DFT results

According to r²SCAN, NaOCN (R3m) has a net magnetization of 0.00 Bohr magnetons per atom.

At the r²SCAN level, Rb2SiS3 (C2/m) shows a net magnetization of 0.00 Bohr magnetons per atom.

At the r²SCAN level, hexagonal InGaO3 (P63/mmc) shows a net magnetization of 0.00 Bohr magnetons per atom.

At the rev-vdW-DF2 level, Ga2BiSb (I-42d) shows a net magnetization of 0.00 Bohr magnetons per atom.

According to r²SCAN, CaTeO3 (P21) has a net magnetization of 0.00 Bohr magnetons per atom.

According to r²SCAN, FeCd (P6/mmm) has a net magnetization of 0.00 Bohr magnetons per atom.

At the r²SCAN level, fcc La (Fm-3m) shows a net magnetization of 0.00 Bohr magnetons per atom.

At the HSE level, SrGa4Se7 (Pmn21) shows a net magnetization of 0.00 Bohr magnetons per atom.

According to r2SCAN+rVV10, Sc4SbTe3 (I4/mmm) has a net magnetization of 0.00 Bohr magnetons per atom.

According to r²SCAN, FeRh3 (P-6m2) has a net magnetization of 0.00 Bohr magnetons per atom.

According to r²SCAN, Rb2KAsF6 (Fm-3m) has a net magnetization of 0.00 Bohr magnetons per atom.

According to r²SCAN, 6H-BaTcO3 has a net magnetization of 0.00 Bohr magnetons per atom.

At the r²SCAN level, Fe3Al2Si3 (P-1) shows a net magnetization of 0.00 Bohr magnetons per atom.

At the r²SCAN level, Nb4FeP (I422) shows a net magnetization of 0.00 Bohr magnetons per atom.

According to r2SCAN+U, NiSO4 (Cmcm) has a net magnetization of 0.00 Bohr magnetons per atom.

At the r²SCAN level, TmNiSn (Pnma) (remark: 4f moments left out) shows a net magnetization of 0.00 Bohr magnetons per atom.

According to r2SCAN+rVV10, RbMgI3 (P63/mmc) has a net magnetization of 0.00 Bohr magnetons per atom.

At the optB86b-vdW level, Pd2Te3 (R-3m) shows a net magnetization of 0.00 Bohr magnetons per atom.

According to r²SCAN, Y2GeTe (R-3m) has a net magnetization of 0.00 Bohr magnetons per atom.

According to r2SCAN+U, SmCrTeO6 (P-31c) (remark: 4f moments left out) has a net magnetization of 0.00 Bohr magnetons per atom.

At the r²SCAN level, Y3Cu (Pnma) shows a net magnetization of 0.16 Bohr magnetons per atom.

According to r²SCAN, ScCu2 (I4/mmm) has a net magnetization of 0.00 Bohr magnetons per atom.

At the r2SCAN+rVV10 level, SrBi2O6 (P-31m) shows a net magnetization of 0.00 Bohr magnetons per atom.

At the r2SCAN+rVV10 level, skutterudite CoAs3 (Im-3) shows a net magnetization of 0.00 Bohr magnetons per atom.

At the r²SCAN level, YCu4Al2 (Cmmm) shows a net magnetization of 0.00 Bohr magnetons per atom.

According to r²SCAN, TaMnP (Pnma) has a net magnetization of 0.00 Bohr magnetons per atom.

At the r²SCAN level, CrRh3 (Pm-3m) shows a net magnetization of 0.00 Bohr magnetons per atom.

At the HSE level, Ca2Hf3O8 (C2/m) shows a net magnetization of 0.00 Bohr magnetons per atom.

Experiment gives MnNiSi (Pnma) a saturation moment per atom of 0.8733 μB (saturation magnetization). According to r²SCAN, MnNiSi (Pnma) has a net magnetization of 1.02 Bohr magnetons per atom.

At the HSEsol level, MoSi2-type OsAl2 shows a net magnetization of 0.00 Bohr magnetons per atom.

At the r2SCAN+rVV10 level, Au3AsTe4 (Pmn21) shows a net magnetization of 0.00 Bohr magnetons per atom.

According to r2SCAN+rVV10, LaZn3As3 (Pnma) has a net magnetization of 0.00 Bohr magnetons per atom.